BaCl6Ni in R-3m, under 4 GPa | M06-SX | computed electronic band gap 1.30 eV
AuRuSr2Zn6 in C2/m | HSE12s (remark: doubtful) | computed electronic band gap 0.00 eV
ordered Zr2.5Ti1.5CoAg3 in I4mm, under 10 GPa | GGA-PBEsol | computed electronic band gap 0.00 eV
MoReSe8TaW in Pmm2 | HSE06+D3(BJ) | computed electronic band gap 0.00 eV
C26H10N4 in P-1 | HSE06+D3(BJ) (remark: doubtful: differences from other cells or methods may come from unequal k-meshes, smearings or other settings) | computed electronic band gap 0.99 eV
AuCoNi2Pd4 in P4mm | PBEsol+DMFT | computed electronic band gap 0.00 eV
Mg2O7SrTi2 in Cm, Cm-type order, 50% pairs of dissimilar atoms | DD-RSH-CAM | computed electronic band gap 3.78 eV
Ag4Cu5 in I4/m | GGA-PBEsol | computed electronic band gap 0.00 eV
Ge7Si in P-4m2, -1% uniaxial strain along [100] | r²SCAN | computed electronic band gap 0.39 eV
Mo2Nb3Ru2 in R-3m | GGA-PBEsol | computed electronic band gap 0.00 eV
Fe3Ir2PdNi6 in Pmm2, -1.2% biaxial strain in the (001) plane | r²SCAN | computed electronic band gap 0.00 eV
LiNbO3-type zinc metatitanate, [0001], [1-100] shear strain component = +2.25% | PBEsol+DMFT | computed electronic band gap 3.92 eV; vs experiment: unstrained ZnTiO3 (R-3): band gap 3.06 eV
SrLaAlO4 (SLAO) in I4mm | DFT-LDA | computed electronic band gap 2.98 eV
La2PbSe3 in P-3m1 | vdW-DF3-opt2 | computed electronic band gap 0.00 eV
Ga2Al2NAs3 in P-4m2, +2.25% biaxial strain in the (001) plane | N12-SX | computed electronic band gap 1.46 eV
Al2GaO6Sc in P-3m1, +3% axial strain along [0001] at fixed cross-section | PBE0 | computed electronic band gap 5.74 eV
pyrochlore bismuth pyrostannate in Fd-3m | HSE | computed electronic band gap 3.86 eV; vs experiment: Bi2Sn2O7 (phase not stated): optical gap 2.75 eV (Tauc plot, hydrothermal powder, UV-vis diffuse reflectance)
InAl4N2P3 in R3m, +2% biaxial strain in the (0001) plane | HSE | computed electronic band gap 0.72 eV
Mg2C (dimagnesium carbide) in Fm-3m, +2% uniaxial deformation along [111] | AM05 | computed electronic band gap 0.61 eV
AlCaIn2Mg in I-4m2 | optPBE-vdW | computed electronic band gap 0.00 eV
cubic titanium(IV) sulfide in Fd-3m, under biaxial strain of +2% in the (110) plane | DFT-LDA | computed electronic band gap 0.00 eV; vs experiment: TiS2 (P-3m1): band gap 0.3 eV (give or take 0.1, an indirect gap, at an unstated temperature, by angle-resolved photoemission, on a nearly stoichiometric sample)
BGaN2 in P3m1, under biaxial strain of -1% in the (0001) plane | QSGW | computed electronic band gap 5.45 eV
Sc2C (discandium carbide) in P-3m1, under biaxial strain of -1.5% in the (0001) plane | HSE | computed electronic band gap 0.00 eV
ordered Hg0.8Zn0.2S0.8Se0.2 in R3m | HSE | computed electronic band gap 0.66 eV
Cl3CuFeI in P1 | r²SCANh (remark: not the ground state) | computed electronic band gap 1.42 eV
InSSbSe2 in P3m1, +1% uniaxial deformation along [11-20] | rev-vdW-DF2 | computed electronic band gap 0.32 eV
ordered Mg0.125Cd0.5Zn0.375Se in P3m1 | HSE | computed electronic band gap 1.71 eV
NiN4H6O4 in C2/m, at 4 GPa | GAM | computed electronic band gap 1.34 eV
ordered CuIn0.25Ga0.25Al0.5S2 in Amm2, +2% axial strain along [100] at fixed cross-section | HSE | computed electronic band gap 1.84 eV
Cu8AgAu in P2/m, on the lattice of Pt8AgAu | HSE | computed electronic band gap 0.00 eV
PbZrSi2O7 in C2 | optB86b-vdW | computed electronic band gap 3.73 eV
vacancy-ordered double perovskite Br6Rb2Se | DD-r²SCANH | computed electronic band gap 3.38 eV